Calculated properties

Calculations on Ge1 Ti1 Y1(100) (I4/mmm) (6.0 Å thick film) with SevenNet-0 (machine-learned potential) yield a surface formation energy of 1.3 J m-2. Calculations on Al1 Ca4 Cu3 (Pmm2) with PBEsol yield a DOS within ~0.4 eV of E_F of 0.665 states/eV per atom. Calculations on Ca2 Pd3 Sb1(10-10) (P6_3/mmc) (14.5 Å thick film) with TASK yield a WF of 2.4 eV. With r2SCAN, we obtain for the (001) surface of Cu2InSn (Pmmn) (14.2 Å film) a DOS within ~0.2 eV of E_F of 0.360 states/eV per atom. With HSE06, we obtain for a Ge_Ta center (next to 3 N and 3 O) in N1 O1 Ta1 (C2/m) (1 in every 12 substituted) a calculated widest band gap in the vicinity of the Fermi level of 1.736 eV, a calculated energy gap between occupied and unoccupied states of 1.736 eV, a total magnetic moment per cell of 1 Bohr magnetons and a maximum atom-resolved spin moment of 0.601 Bohr magnetons. In the lab, undoped N1 O1 Ta1 (C2/m) shows an optical gap of 2.15 eV (roughly, at an unstated temperature). Calculations on a neutral Vac_Al center in Al2 C3 V5 (R-3m) (relative to the pure elements, supercell of 40 atoms) with optPBE-vdW (remark: doubtful: it includes the strain energy of another functional's geometry) yield an energy of formation of 2.8 eV. With r2SCAN, we obtain for a neutral V_La center in La1 Mg1 Sn1 (P31m) (27-atom supercell) an average outward displacement of the defect's nearest neighbors of -0.016 Å and a max. displacement of host atoms of 0.092 Å. With PBEsol, we obtain for Co1 Mn2 V1(110) (Fm-3m) (4.0 Å thick film) (remark: doubtful) a net magnetization of 1.2 μB/atom. Calculations on a P_As center in As1 Cs1 Zn1 (C2/m) (1 in every 12 substituted) with PBEsol yield a calculated widest band gap in the vicinity of the Fermi level of 1.033 eV and a calculated energy gap between occupied and unoccupied states of 1.033 eV. With optPBE-vdW, we obtain for As2 Cu1 Zr6(10-10) (P-62m) (12.8 Å thick film) a DOS within ~0.2 eV of E_F of 1.046 states/eV per atom. With HISS, we obtain for a neutral V_Ni center in Hg4 Ni1 (Im-3m) (25-atom supercell) a DOS within ~0.4 eV of E_F of 0.292 states/eV per atom. With r2SCAN, we obtain for Mo1 Pt2 Si3 (Pmc2_1) a DOS within ~0.4 eV of E_F of 0.197 states/eV per atom. With MACE-MPA-0 (machine-learned potential), we obtain for Bi3 Ge2 Sb1 Te8 (Pm) (remark: doubtful: it includes the strain energy of another functional's geometry) a mixing enthalpy with respect to R-3m GeBi2Te4 and R-3m GeSb2Te4 of 1.384 meV per atom. With PET-OMat-S (machine-learned potential), we obtain for Co2 Pd3 Si10 (Immm) an E_f of -0.3 eV/atom. With PBEsol, we obtain for Hf2 Mo1 Pd1(110) (P4/mmm) (7.0 Å thick film) a surface formation energy of 2.3 J m-2. Calculations on Mo substituting for Nb in Zr3NbN4 (R-3m) (1 in 4) with PBEsol yield a DOS within ~0.4 eV of E_F of 0.353 states/eV per atom. Calculations on a neutral Y vacancy in CaYZn4 (Immm) (24-atom cell, from the pure elements) with GAM (remark: doubtful: it includes the strain energy of another functional's geometry) yield an energy of formation of 2.5 eV. Calculations on B12 Ho1(001) (Fm-3m) (3.7 Å thick film) with HSE06 (remark: doubtful) yield a DOS within ~0.2 eV of E_F of 0.179 states/eV per atom and an electron spin polarization in an energy window around E_F of -26.96 %. Calculations on a neutral V_Mo center in Al4 Mo1 Ti1 (I-4m2) (48-atom supercell) with PBEsol (remark: doubtful: it relaxed to a cell whose proportions differ from the given one's by over 8%) yield a DOS within ~0.4 eV of E_F of 0.564 states/eV per atom. With r2SCAN, we obtain for As1 Ga6 P5(10-10) (P31m) (17.4 Å thick film) an E_vac − E_CBM of 3.8 eV. With PET-MAD-S 1.6 (machine-learned potential), we obtain for a Sn_Mo center in MAX-phase Mo2GaC (1 in every 16 substituted) a substitution energy E_sub of 2.5 eV. With HSE06, we obtain for As1 Bi1 Cu6 S8 (F-43m) a calculated band gap of 0.0 eV. Calculations on a Se_Br center in Br2 I1 K1 (R-3m) (1 in every 14 substituted) with HSE06 yield a substitution energy E_sub of 1.7 eV. Calculations on a neutral V_C center in a sheet of Bi1 C1 O3 (40-atom supercell) with r2SCAN yield a total magnetic moment per cell of 4 Bohr magnetons and a maximum atom-resolved spin moment of 0.778 Bohr magnetons.